a-InGaZnO4 (low density, 5.24 g/cc), O atom (bonded to 2 In, 1 Ga and 1 Zn at 1.87 to 2.36 Å), defect-free, quenched sample 4 by LAK on r²SCAN geometries (remark: such values missed their lab check; a learned potential made the glass) -> ¹⁷O QCC (C_Q) 2.85 MHz
decomposition of the SiCl adsorbate to Cl and Si adatoms on rhodium (211) by optB88-vdW//rev-vdW-DF2 (remark: the same calculation in rev-vdW-DF2 missed its lab check) -> activation energy from the adsorbed reactant 0.50 eV
fluorite-type PtSn2 in Fm-3m by r2SCAN -> a-axis lattice constant 6.480 Å [measured: a = 6.432 Å (polycrystal, Guinier powder XRD)]
Br in place of one Sc atom 2.6 Å below the Sc-terminated ScSi(010) surface, axes c < a < b, Br relaxes off the site by rev-vdW-DF2 (remark: this method missed its lab check on pure metals; run without spin, though it may be magnetic; reference state: run without spin, though it may be magnetic; reference state: metastable, as a structure with a displaced host atom lies lower) -> segregation energy E_seg with respect to the same type of site at a depth of 4.8 Å (negative if this site is favoured) 0.06 eV
the gas-phase reaction AlH2(EtCp) → AlH2(cyclo[C(CH2)CHCHCHCH]) + CH3 by ωB97M(2)//PBE0-D3(BJ) (remark: not checked against measurements) -> heat of reaction, ΔH, at 298 K 328.7 kJ mol⁻¹
V–Hg pair (neutral atoms, isolated), lowest electronic state found, head-on collision, by centre-of-mass energy by scalar-relativistic PBE0 (remark: not checked against measurements) -> turning-point distance for a collision energy of 1 eV 2.214 Å, turning-point distance for a collision energy of 3 eV 1.997 Å, turning-point distance for a collision energy of 10 eV 1.708 Å, turning-point distance for a collision energy of 30 eV 1.427 Å, turning-point distance for a collision energy of 100 eV 1.124 Å, turning-point distance for a collision energy of 300 eV 0.877 Å
amorphous InZnO_x (In/Zn = 1/3), O atom (bonded to 1 In and 3 Zn; 2.69 Å from the defect) at interstitial H (charge +1; as a hydroxyl; nearest metals Zn at 2.5 Å, Zn at 2.5 Å, Zn at 2.6 Å, Zn at 2.6 Å and Zn at 2.6 Å) by r2SCAN (remark: not checked against measurements; a learned potential made the glass; includes a lasting rearrangement of the glass; without the cell's charged background, about 0.2 eV higher per unit of positive charge; with the core hole its sign may differ) -> initial-state O 1s core-level binding energy shift relative to the O average in the defect-free film 0.02 eV, initial-state O 1s core-level binding energy shift relative to the same atom in the defect-free structure -0.15 eV
the gas-phase reaction WF6 + SiCl(OSiH3)3 → WClF5 + SiF(OSiH3)3, second reactant: a molecular model of a chloride; surface modeled: silica by transition-state theory with Eckart tunneling on PW6B95-D3(BJ)//ωB97X-D3(BJ) (remark: not checked against measurements) -> log10(k∞/cm³ molecule⁻¹ s⁻¹) at 100 °C -32.6, log10(k∞/cm³ molecule⁻¹ s⁻¹) at 200 °C -29.2, log10(k∞/cm³ molecule⁻¹ s⁻¹) at 300 °C -27.0, log10(k∞/cm³ molecule⁻¹ s⁻¹) at 400 °C -25.3
amorphous In-Ga-Zn-O (In:Ga:Zn = 1:2:1), O atom (bonded to 2 Ga and 1 Zn; 3.28 Å from the defect) at interstitial H (charge +1; as a hydroxyl; nearest metals Ga at 2.5 Å, Ga at 2.5 Å, In at 2.6 Å, Ga at 2.9 Å and Ga at 3.3 Å) by LAK on r²SCAN geometries (remark: such values missed their lab check; a learned potential made the glass) -> ¹⁷O QCC (C_Q) 4.33 MHz
clean (111) facet of Cu, inhibitor layer of imidazole (bound by imidazole → C3H3N2* + ½ H2), 1.48 nm² cell by r²SCAN+rVV10 (remark: this method missed its lab check on layers' densities and losses) -> incremental reaction energy per molecule from 4 to 4.7 molecules per nm² -0.55 eV, incremental reaction energy per molecule from 4.7 to 5.4 molecules per nm² -0.65 eV, incremental reaction energy per molecule from 5.4 to 6.1 molecules per nm² -0.37 eV, incremental reaction energy per molecule from 6.1 to 6.7 molecules per nm² 1.39 eV
2,3-dimethyl-1,3-butadiene adsorbed on α-cristobalite SiO2(101) with 4.9 single silanols per nm², coverage 0.61 per nm², intact by RPBE-D3//r²SCAN+rVV10 (remark: the same calculation in r2SCAN+rVV10 missed its lab check) -> ΔE_ads (negative means binding) -0.59 eV
gas-phase reaction NHNH → NHN + H by ωB97M-V//PBE0-D3(BJ) (remark: not checked against measurements) -> heat of reaction, ΔH, at 298 K 263.2 kJ mol⁻¹
a free-standing (101) film of 4 cation layers cut from polar orthorhombic (Pca21) Hf0.5Zr0.5O2, polar axis c, Hf and Zr in alternate planes, 1×2 cell, with 1 × (O²⁻ added on the positive face and O²⁻ taken off on the negative face) per 74 Å² cell by one-shot HSE06 on r²SCAN+rVV10 orbitals and geometries (remark: not checked against measurements; it may have no barrier to the lower form; only metastable) -> γ_surf (mean of both faces) 1.67 J/m2, ΔE vs. bulk monoclinic (P21/c) 1027.5 meV per cation, reaction energy per pair of charges placed on the surfaces, relative to the clean slab (negative if favourable) -0.205 eV, ΔIP vs. bare film (bulk VBM reference, mean of both surfaces) 0.24 eV
amorphous In-Ga-Zn-O (In:Ga:Zn = 2:2:1), O atom (bonded to 2 In and 1 Ga at 1.94 to 2.11 Å), defect-free, quenched sample 8 by r²SCAN with semicore states (remark: such values missed their lab check; a learned potential made the glass) -> ¹⁷O QCC (C_Q) 3.08 MHz
gas-phase dissociative electron attachment e⁻ + Pd(allyl)(OH) → Pd(allyl) + OH⁻ by r²SCAN-D4//ωB97X-D3(BJ) (remark: not checked against measurements) -> thermodynamic threshold energy at 0 K 1.97 eV
regular Al-O bond near the interface of Al2O3 on Ga-terminated GaAs(001), 1.2 Å into the amorphous Al2O3 from interface 1, the upper cation-terminated (001) face of GaAs against Al2O3, total charge 0, reaction: Al-O + H2 → Al-H + H-O by r2SCAN (remark: one path at one site in one model; only H's modes are counted, with one too many at the saddle; not checked against measurements) -> ZPE correction to Ea,fwd with ordinary hydrogen (protium) 0.072 eV, zero-point correction to the forward migration or reaction barrier for ²H 0.051 eV, zero-point correction to the reverse barrier with hydrogen -0.049 eV, zero-point vibrational energy correction to the reverse activation barrier, deuterium isotope -0.034 eV, ZPE(final state) − ZPE(initial state), H isotope 0.121 eV, reaction-energy shift from zero-point motion for ²H 0.086 eV
pair of identically oriented InSe monolayers undergoing interlayer slip from AbbA BccB to AbbA CaaC stacking, at +2% biaxial strain, sites lettered from the bottom, anions in capitals by rev-vdW-DF2 (remark: not checked against measurements; sensitive to the choice of valence shells) -> γDW (shear, Frenkel-Kontorova) 0.654 eV/nm, FK-model line energy of a tensile stacking boundary 1.054 eV/nm, tensile soliton width (Frenkel-Kontorova model) 5.10 nm
C-type Sc2O3, As_i by r²SCAN with HSE06 band edges (remark: a lower state may be missing; an unsure finite-size correction; the host's gap may be too narrow) -> (+3/+5) defect level above the top of the valence band 1.31 eV, (+3/+5) defect level below the bottom of the conduction band 4.39 eV, (+1/+3) defect level above the top of the valence band 2.68 eV, (+1/+3) defect level below the bottom of the conduction band 3.02 eV
alpha-Al2O3, P_O, in its lowest form at each charge by DD-r²SCAN (remark: not checked against measurements) -> relaxation volume (charge state +1, electron reservoir at the VBM) 15.9 Å^3, defect relaxation volume in charge state +1 at EF = E_CBM 24.0 Å^3, ∂E^f/∂ε_biax, (001) plane, tensile ε > 0, q = +1, EF = VBM -403 meV/%, rate of change of the formation energy with uniaxial-stress tensile strain along [100], q = +1, Fermi energy at the valence band edge, lowest value over orientations -165 meV/%, upper limit over orientations of the formation energy vs. tensile strain slope, uniaxial stress along [100], charge +1, Fermi energy at the valence band edge -115 meV/%
Mo1 Si2 in I4/mmm, Ru_Mo by RPBE (remark: not checked against measurements) -> E_f − E_f,min for Ru sites, Mo-rich limit bounded by zero native defect formation energy 0.69 eV, E_f − E_f,min for Ru sites, Si-rich limit bounded by zero native defect formation energy 0.00 eV, formation energy relative to the most stable Ru site, at the midpoint of the chemical potential range 0.00 eV
the aqueous cleavage of the Al-N bond of [Al(OH)3-NH2]⁻ (a cluster model of AlN in an alkali) by water, 3 further explicit waters, in pure water, hydrolysis by ωB97M-V/SMD//B3LYP-D4 (remark: this method missed its lab check; includes the metal's uptake of water; the metal may hold too few waters) -> electronic energy of the entrance-channel complex relative to the separated-reactant asymptote -117.5 kJ mol⁻¹, ΔE_elec(TS, Al–N cleavage) vs. separated reactants -100.8 kJ mol⁻¹, ΔEel(separated reactants → product complex) -116.2 kJ mol⁻¹
O vacancy (V_O) in an MIM stack of monoclinic ZrO2(010) with TiN(001) electrodes, 5.5 more O atoms/nm², 6.7 Å from the electrode's outer plane at interface 1, in the monoclinic ZrO2, at a site bonded to 3 Zr, 9.2×10¹³ per cm² by LAK (remark: one site in one model) -> equilibrium defect charge state at the electrode's Fermi level 2 e, electrons donated by the defect to the electrode (Bader) 0.77
CH3CH2CH2CH3 adsorbed on the N/Ti termination of TiN(100) by r²SCAN+rVV10//rev-vdW-DF2 (remark: the same calculation in rev-vdW-DF2 missed its lab check) -> binding energy to the surface (negative if bound) -0.53 eV, reaction energy of formation from gaseous CH4 and gaseous H2 1.68 eV
bond scission in a free SeO(OH) molecule to form SeO and OH by B2GP-PLYP-D3(BJ)//ωB97X-D3(BJ) (remark: not checked against measurements) -> 0 K bond dissociation energy 2.48 eV